Within r2SCAN, a Zr-for-Al substitution in Rh2O3(II)-type aluminum(III) oxide (site fraction 1/16) is found to have a unit-cell parameter a of 7.064 Å, a cell length b of 4.847 Å, a unit-cell edge length c of 5.015 Å, a doped-site bond distance d_avg, averaged over the 6 nearest neighbours of 2.181 Å and a per-atom volume change ΔV/V0 of 3.203 %.
Within r2SCAN, CaPt6B2 (P-31m, No. 162) is found to have a unit-cell parameter a of 5.561 Å and a unit-cell edge length c of 5.486 Å.
CdBe2S3 (Cc, No. 9) was studied in HSE06, where its unit-cell parameter a equals 6.323 Å, its cell length b equals 11.08 Å, its unit-cell edge length c equals 6.243 Å, its crystallographic density Dx equals 3.615 g/cm^3, its average nearest-neighbor distance equals 2.167 Å and its conventional unit cell angle β equals 107.9 °.
Within r2SCAN, Pt substituting for Co (site 3 of 5) in Co5Pd4Ni (P3m1) (5% Pt) is found to have a unit-cell parameter a of 2.641 Å, a unit-cell edge length c of 21.14 Å, a doped-site bond distance d_avg, averaged over the 12 nearest neighbours of 2.637 Å and a per-atom volume change ΔV/V0 of 0.978 %.
Within r2SCAN, a Mg-for-Sn substitution (next to 10 Nb and 2 Ta) in Ta2Nb10Sn3As (Pmmm, No. 47) (site fraction 1/6) is found to have a unit-cell parameter a of 5.232 Å, a cell length b of 5.282 Å, a unit-cell edge length c of 10.51 Å, a doped-site bond distance d_avg, averaged over the 12 nearest neighbours of 2.942 Å and a per-atom volume change ΔV/V0 of -0.219 %.
CrZnSF5 (P1, No. 1) was studied in HSE06, where its unit-cell parameter a equals 6.321 Å, its cell length b equals 6.945 Å and its unit-cell edge length c equals 7.192 Å.
A Pd-for-Au substitution in MgAuCu2 (I4/mmm, No. 139) (11.1% Pd-doped) was studied in r2SCAN, where its unit-cell parameter a equals 3.843 Å, its unit-cell edge length c equals 7.743 Å, its doped-site bond distance d_avg, averaged over the 12 nearest neighbours equals 2.697 Å and its per-atom volume change ΔV/V0 equals -0.484 %.
Within PBEsol, a Ni-for-Cu substitution in Co2AgCu (I4/mmm, No. 139) (site fraction 1/9) is found to have a unit-cell parameter a of 3.559 Å, a unit-cell edge length c of 7.748 Å, a doped-site bond distance d_avg, averaged over the 12 nearest neighbours of 2.578 Å and a per-atom volume change ΔV/V0 of -0.281 %.
ordered Sc0.75Ga0.25N (Cmmm, No. 65) was studied in r2SCAN, where its unit-cell parameter a equals 6.233 Å, its cell length b equals 8.995 Å and its unit-cell edge length c equals 3.143 Å.
Within r2SCAN, Hf5Te4 (I4/m) is found to have a unit-cell parameter a of 10.71 Å and a unit-cell edge length c of 3.795 Å.
A Hf-for-Sc substitution (10-fold site) in Sc2PdZn5 (P2_1/m, No. 11) (site fraction 1/8) was studied in r2SCAN, where its unit-cell parameter a equals 3.517 Å, its cell length b equals 9.042 Å, its unit-cell edge length c equals 8.564 Å, its doped-site bond distance d_avg, averaged over the 10 nearest neighbours equals 2.837 Å and its per-atom volume change ΔV/V0 equals -0.226 %.
MgZn5S4Se2 (Cm) was studied in r2SCAN, where its unit-cell parameter a equals 20.29 Å, its cell length b equals 3.905 Å and its unit-cell edge length c equals 6.403 Å.
Within r2SCAN, ordered RhAs0.5Sb0.5 (P2_1/c, No. 14) is found to have a unit-cell parameter a of 7.487 Å, a cell length b of 6.310 Å, a unit-cell edge length c of 5.807 Å, a crystallographic density Dx of 9.745 g/cm^3, an average nearest-neighbor distance of 2.492 Å and a conventional unit cell angle β of 90.19 °.
Within r2SCAN, a Co-for-Pd substitution in Ca3Pd2Ag7 (R-3m, No. 166) (16.7% Co-doped) (remark: doubtful: the cells may be in different spin or electronic states, so their differences needn't come from the stated change) is found to have a unit-cell parameter a of 5.558 Å, a unit-cell edge length c of 27.61 Å, a doped-site bond distance d_avg, averaged over the 6 nearest neighbours of 2.756 Å and a per-atom volume change ΔV/V0 of 0.065 %.
Within r2SCAN, a Se-for-P substitution (site 6 of 6) in InGa2P3 (Pm, No. 6) (site fraction 1/12) is found to have a unit-cell parameter a of 6.927 Å, a cell length b of 3.974 Å, a unit-cell edge length c of 9.785 Å, a doped-site bond distance d_avg, averaged over the 4 nearest neighbours of 2.620 Å and a per-atom volume change ΔV/V0 of 2.017 %.
A F-for-O substitution in La4Cu2O (I4/mmm, No. 139) (site fraction 1/5) was studied in r2SCAN, where its unit-cell parameter a equals 5.003 Å, its unit-cell edge length c equals 14.38 Å, its doped-site bond distance d_avg, averaged over the 6 nearest neighbours equals 2.663 Å and its per-atom volume change ΔV/V0 equals 0.573 %.
A Sb-for-Sn substitution in Mg6Ag5Sn (Immm, No. 71) (site fraction 1/4) was studied in r2SCAN (remark: doubtful: the k-mesh, or the interpolation on it, may be too coarse), where its unit-cell parameter a equals 4.638 Å.
YZrCo2 (P4/mmm, No. 123) was studied in r2SCAN, where its unit-cell parameter a equals 3.277 Å and its unit-cell edge length c equals 6.651 Å.
A P-for-Se substitution (site 1 of 2) in Pd3Se4 (R-3m, No. 166) (site fraction 1/16) was studied in r²SCAN+D3(BJ), where its unit-cell parameter a equals 3.742 Å, its unit-cell edge length c equals 33.22 Å, its doped-site bond distance d_avg, averaged over the 3 nearest neighbours equals 2.400 Å and its per-atom volume change ΔV/V0 equals -1.030 %.
YZnIn6 (P4/mmm, No. 123) was studied in r2SCAN, where its unit-cell parameter a equals 6.677 Å and its unit-cell edge length c equals 4.325 Å.
A Ru-for-Os substitution in CsRb2OsO4 (I-4m2, No. 119) (site fraction 1/4) was studied in r2SCAN, where its unit-cell parameter a equals 6.610 Å, its unit-cell edge length c equals 7.756 Å, its doped-site bond distance d_avg, averaged over the 4 nearest neighbours equals 1.880 Å and its per-atom volume change ΔV/V0 equals 0.181 %.
Ba3Zr2PbO9 (P-3m1, No. 164) was studied in r2SCAN, where its unit-cell parameter a equals 5.980 Å and its unit-cell edge length c equals 7.326 Å.
Within r2SCAN, ordered YCuGe0.5Sn0.5 (P3m1, No. 156) is found to have a unit-cell parameter a of 4.384 Å and a unit-cell edge length c of 7.269 Å.
A Pb-for-Si substitution in magnesium metasilicate post-perovskite (16.7% Pb-doped) was studied in HSE06, where its unit-cell parameter a equals 2.775 Å, its cell length b equals 9.284 Å, its unit-cell edge length c equals 6.868 Å, its doped-site bond distance d_avg, averaged over the 6 nearest neighbours equals 2.094 Å and its per-atom volume change ΔV/V0 equals 9.489 %.
TaPd9Zn2 (P4/mmm) was studied in r2SCAN, where its unit-cell parameter a equals 3.899 Å and its unit-cell edge length c equals 11.68 Å.
Within r²SCAN+D3(BJ), titanous chloride (C2/c, No. 15) is found to have a unit-cell parameter a of 5.948 Å, a cell length b of 10.38 Å, a unit-cell edge length c of 11.76 Å, a crystallographic density Dx of 2.821 g/cm^3, an average nearest-neighbor distance of 2.381 Å and a conventional unit cell angle β of 90.10 °. Experimentally, TiCl3 (C2/c) has a = 6.064, b = 10.57, c = 11.71 Å (X-ray diffraction, on the paper's own axes). Experimentally, TiCl3 (phase not stated) has a density of 2.71 g/cm³.
Zr2TiS6 (C2/m) was studied in HSE06+D3, where its unit-cell parameter a equals 13.42 Å, its cell length b equals 3.576 Å, its unit-cell edge length c equals 8.603 Å, its crystallographic density Dx equals 3.547 g/cm^3, its average nearest-neighbor distance equals 2.476 Å and its conventional unit cell angle β equals 106.5 °.
Within r2SCAN, a Pb-for-Sn substitution in MgSnP2O8 (C2/m, No. 12) (site fraction 1/4) is found to have a unit-cell parameter a of 7.944 Å, a cell length b of 5.282 Å, a unit-cell edge length c of 6.587 Å, a doped-site bond distance d_avg, averaged over the 6 nearest neighbours of 2.164 Å and a per-atom volume change ΔV/V0 of 1.118 %.
Zn2SnGeN4 (I-4) was studied in r2SCAN, where its unit-cell parameter a equals 4.652 Å and its unit-cell edge length c equals 9.175 Å.
Within r2SCAN, Sr2Au6Ga3 (R-3c, No. 167) is found to have a unit-cell parameter a of 8.496 Å and a unit-cell edge length c of 21.86 Å.
Within PBEsol, an Y-for-Gd substitution in Mg3Gd (Fm-3m, No. 225) (site fraction 1/8) (remark: not the ground state) is found to have a unit-cell parameter a of 7.277 Å, a doped-site bond distance d_avg, averaged over the 8 nearest neighbours of 3.147 Å and a per-atom volume change ΔV/V0 of -0.118 %.
Within r2SCAN, Ba2Au5Ag5 (Pmmm, No. 47) is found to have a unit-cell parameter a of 4.582 Å, a cell length b of 5.741 Å and a unit-cell edge length c of 10.24 Å.